Task: estimate the HISS result for monoclinic CrP4(001) (#15) (film thickness 5.3 Å) (remark: doubtful: it includes the strain energy of another functional's geometry).
Answer: surface energy γ 1.27 J/m^2

Task: estimate the DFT (PBEsol) result for cubic SnS2 (#227).
Answer: Hill shear modulus 27.07 GPa, E_VRH 66.62 GPa, stiffness matrix element C11 66.16 GPa, stiffness matrix element C12 28.66 GPa, stiffness matrix element C44 34.63 GPa and polycrystalline Poisson's ratio ν (Hill average) 0.230

Task: estimate the MACE-MPA-0 (machine-learned potential) result for tetragonal Mn2FeCo(100) (#139) (film thickness 5.2 Å).
Answer: surface energy γ 2.39 J/m^2

Q: What does WC give for orthorhombic Cu2SnS2Se(110) (#36) (film thickness 17.3 Å) (remark: doubtful: it includes the strain energy of another functional's geometry)?
A: The surface energy γ is 0.46 J/m^2.

Q: What does DFT (PBEsol) give for cubic VMnFeCo(110) (#216) (film thickness 6.0 Å) (remark: doubtful)?
A: The electronic DOS in a window of about ±0.2 eV centered on the Fermi energy is 0.817 states/eV per atom, the spin polarization around the Fermi energy is -26.19 % and the maximum spin magnetic moment on a single atom is 2.772 Bohr magnetons.

Task: estimate the r2SCAN+rVV10 result for hexagonal TiCu3Al2(10-10) (#194) (film thickness 3.5 Å).
Answer: electronic DOS in a window of about ±0.2 eV centered on the Fermi energy 0.727 states/eV per atom

Task: estimate the HSE06 hybrid DFT result for Ba2Mg2P2O (I4/mmm).
Answer: cell length a 4.325 Å, unit-cell parameter c 16.69 Å, crystallographic density D_x 4.270 g/cm³, mean nearest-neighbour distance 2.512 Å and average bond length from P to its 8 closest atoms 3.010 Å

Task: estimate the DFT (PBEsol) result for vanadium substituting for zinc (site 2 of 2) in 4H-ZnS (#186) (on 1 of 16 sublattice sites).
Answer: total magnetic moment per cell 3 Bohr magnetons and maximum spin magnetic moment on a single atom 2.218 Bohr magnetons

Q: What does r2SCAN meta-GGA give for a neutral zirconium monovacancy in rhombohedral Zr2AlN (#166) (52-atom simulation cell)?
A: The electronic DOS in a window of about ±0.4 eV centered on the Fermi energy is 0.368 states/eV per atom.

Task: estimate the r2SCAN meta-GGA result for tetragonal Hf3Al2(100) (#136) (film thickness 11.2 Å).
Answer: electronic DOS in a window of about ±0.2 eV centered on the Fermi energy 0.997 states/eV per atom

Task: estimate the r2SCAN meta-GGA result for orthorhombic K2CuNbSe4 (#70).
Answer: V/N 29.5 Å^3/atom

Task: estimate the DFT (PBEsol) result for tetragonal Ti4TaAl5 (#123).
Answer: incompressibility 129 GPa

Q: What does PET-OMat-S (machine-learned potential) give for Si substituting for In (next to 3 As and 1 Sb) in In3GaAsSb3 (R3m) (1 in 12)?
A: The ΔE_sub is 1.23 eV.

Task: estimate the rVV10 result for a freestanding sheet of monoclinic AsSe2 (#12) (1 monolayer).
Answer: ΔH_f 0.07 eV per atom

Task: estimate the DFT (PBEsol) result for rhenium substituting for gallium in tetragonal MnGaGe (#129) (on 1 of 8 sublattice sites).
Answer: electronic DOS in a window of about ±0.4 eV centered on the Fermi energy 0.602 states/eV per atom, spin polarization around the Fermi energy -22.14 %, total magnetic moment per cell 12.95 Bohr magnetons and maximum spin magnetic moment on a single atom 2.027 Bohr magnetons

Task: estimate the BEEF-vdW result for monoclinic Ca3Ni2Sn4(010) (#12) (film thickness 4.6 Å) (remark: doubtful: it includes the strain energy of another functional's geometry).
Answer: surface energy γ 0.77 J/m^2

Task: estimate the DFT (PBEsol) result for a neutral tungsten monovacancy (next to 8 W) in cubic Nb3W5 (#229) (in the niobium-rich limit, using a cell of 32 atoms).
Answer: E_f 5.11 eV

Q: What does DFT (PBEsol) give for tin substituting for cobalt in hexagonal Li2Co3NbO8 (#186) (on 1 of 6 sublattice sites)?
A: The cell length a is 5.776 Å, the unit-cell parameter c is 9.359 Å, the mean distance between the dopant and its 6 nearest neighbours is 2.066 Å and the relative change in volume per atom is 4.764 %.

Task: estimate the DFT (PBEsol) result for manganese substituting for germanium in spinel Ni2GeO4 (on 1 of 8 sublattice sites) (remark: doubtful: the result may have an error that comes from the set-up or the analysis).
Answer: maximum spin magnetic moment on a single atom 3.014 Bohr magnetons

Q: What does r2SCAN meta-GGA give for orthorhombic EuZnCuGa2 (#24)?
A: The ΔH_f is -0.43 eV per atom.

Q: What does DFT (PBEsol) give for tetragonal GeP (#107)?
A: The electronic DOS in a window of about ±0.2 eV centered on the Fermi energy is 0.201 states/eV per atom and the average electron speed at the Fermi level is 15.04 10⁵ m/s.

Task: estimate the HSE06 hybrid DFT result for triclinic Lu4Zr3O12 (#1).
Answer: cell length a 6.297 Å, b lattice parameter 6.318 Å and unit-cell parameter c 6.326 Å

Task: estimate the HSE06 hybrid DFT result for tetragonal ZrTiO4 (#109).
Answer: calculated VBM–CBM gap 3.97 eV
Experimentally, ZrTiO4 (alloy, Pbcn) has a band gap of 3.65 eV (diffuse reflectance at room temperature).

Task: estimate the r2SCAN+rVV10 result for a neutral tin monovacancy in monoclinic SnSi3 (#8) (in the tin-rich limit, using a cell of 40 atoms).
Answer: E_f 2.24 eV